B1 magnesia by optPBE-vdW -> volume 10 Å³ per atom; vs expt.: volume = 9.34 Å³/atom (diffraction)
orthorhombic aluminum tetraoxycarbide (Al4CO4) in #36 by r2SCAN+D3(BJ)-ATM -> volume 12 Å³ per atom; vs expt.: volume = 12.46 Å³/atom (diffraction)